[PBEsol] CsMnBr3 [P63/mmc] (remark: not the ground state): maximum local spin moment = 4.457 μB; vs expt.: ordered moment = 3.3 μB (for Mn, extrapolated to 0 K, by neutron scattering)
[PBEsol] U3Sb4 [I-43d] (remark: doubtful: the moment doesn't fit the electron count, so bands are partly filled on this k-mesh): maximum local spin moment = 1.843 μB; vs expt.: ordered moment = 2.36 μB (Th3P4 type, for U, U5-6 sites, net moment along [001])
[r2SCAN+D3(BJ)-ATM] wolframite-type GaTaO4, H on the O site (next to 2 Ga and 1 Ta), 1 in 16 (remark: doubtful: differences from other cells or methods may come from unequal k-meshes, smearings or other settings): maximum local spin moment = 0.294 μB
[HSE06] elpasolite Rb2NaHoF6: maximum local spin moment = 3.932 μB
[PBEsol] MoO2(311) surface [Fm-3m], 8.9 Å film: maximum local spin moment = 1.317 μB
[HLE17] RbKFe2Se4 [C2]: maximum local spin moment = 3.407 μB
[r2SCAN+rVV10] Sc2CoSnO6 [R3]: maximum local spin moment = 2.629 μB
[HSE06] GdMnO3(001) surface [Pnma], 10.6 Å film (remark: not the ground state): maximum local spin moment = 6.943 μB
[HISS] Ba3Hf2VO9 [P-3m1]: maximum local spin moment = 0.876 μB
[HSE06+D3(BJ)] HfZrV2S8 [C2/m], ultrathin sheet, 1 layer: maximum local spin moment = 1.073 μB
[HSE06] CoNiCuAl3(110) surface [P4mm], 6.1 Å film (remark: doubtful): maximum local spin moment = 1.594 μB
[HSEsol] RaCrS2, (001) thin film, about 9 Å thick (on the ordered crystal's own axes), with O for the outermost S: maximum local spin moment = 2.881 μB
[PBEsol] BiSeBr, neutral Br vacancy defect in a sheet, 36-atom cell (remark: doubtful: differences from other cells or methods may come from unequal k-meshes, smearings or other settings): maximum local spin moment = 0.091 μB
[r2SCAN+rVV10] KIrF6(11-20) surface [R-3m], 7.6 Å film: maximum local spin moment = 1.045 μB
[WC] La2FeAlO6(100) surface [I4/m], 8.1 Å film (remark: not the ground state): maximum local spin moment = 3.994 μB
[rMS-RPBEl] Ni2GeO4 [Fd-3m]: maximum local spin moment = 1.646 μB; vs expt.: ordered moment = 2.2 μB (spinel, for Ni, neutron diffraction)
[r²SCAN] Cs3Na3As2 [R-3m], Si on the As site, 1 in 8 (remark: doubtful): maximum local spin moment = 0.455 μB
[r²SCAN] Cs2IrCl4Br2(100) surface [I4/mmm], 3.7 Å film: maximum local spin moment = 0.616 μB
[HSE12] AgMnSnSe4 [Imma]: maximum local spin moment = 4.015 μB
[HSE06] Ra2AsI [R-3m], neutral I interstitial, 28-atom cell (remark: doubtful: differences from other cells or methods may come from unequal k-meshes, smearings or other settings): maximum local spin moment = 0.624 μB
[PBEsol] HoBi2O4Cl [P4/mmm]: maximum local spin moment = 3.855 μB
[r2SCAN+rVV10] α-CuI2O6: maximum local spin moment = 0.703 μB
[HSE06+D3] CuF3 [C2/m], ultrathin sheet, 2 layers: maximum local spin moment = 1.190 μB
[PBEsol] MnAuO3 [P21/m] (remark: not the ground state; doubtful: it relaxed to a cell whose proportions differ from the given one's by over 8%): maximum local spin moment = 3.111 μB